According to PET-OMat-S (machine-learned potential), TiBiTe2 in P-6m2 has an average volume per atom of 29 Å3/atom.

At the HSE06 hybrid DFT level, trigonal Al1 In3 P2 Sb2 in P3m1 shows a lowest zone-center optical phonon frequency (negative if imaginary) of 29.29 1/cm.

At the modified Tersoff (force field) level, hexagonal diamond silicon in P6₃/mmc (-1% [0001] uniaxial strain) shows an average volume per atom of 20 Å3/atom. Experiment gives unstrained Si (Fd-3m) a volume of 20.02 Å³/atom (diffraction).

According to GGA-PBEsol, orthorhombic Al1 Ta1 Ti1 W1 in Pmmm has an average volume per atom of 16 Å3/atom.

At the HSE06 hybrid DFT level, In2Al3As3P2 in R3m shows a calculated band gap E_g of 2.1 eV.

At the r2SCAN meta-GGA level, tetragonal Ba1 O8 Sr1 W2 in I4̄m2 (remark: doubtful) shows an orientationally averaged effective hole mass (harmonic average) of 2.557 m₀.

According to N12, rhombohedral Ag2 Cl6 In1 Na1 in R3 (remark: doubtful: it includes the strain energy of another functional's geometry) has an enthalpy of formation of -0.9 eV per atom.

At the r2SCAN meta-GGA level, GaAl2N3 in Immm shows a Debye temperature (elastic) of 998.7 K.

According to r2SCAN+D3(BJ), monoclinic S2 Se3 Te1 V3 in Cm has a mean V-site bond distance (CN = 6) of 2.480 Å.

According to GGA-PBEsol, tetragonal Al3 As4 In2 P1 in I4̄m2 has an average volume per atom of 24 Å3/atom.

According to r2SCAN+rVV10, orthorhombic Al1 B2 Ga2 N5 in Imm2 (remark: doubtful) has an orientationally averaged effective hole mass (harmonic average) of 0.788 m₀.

At the GGA-PBEsol level, Zr3Pt in Pm-3n shows an enthalpy of formation of -0.6 eV per atom.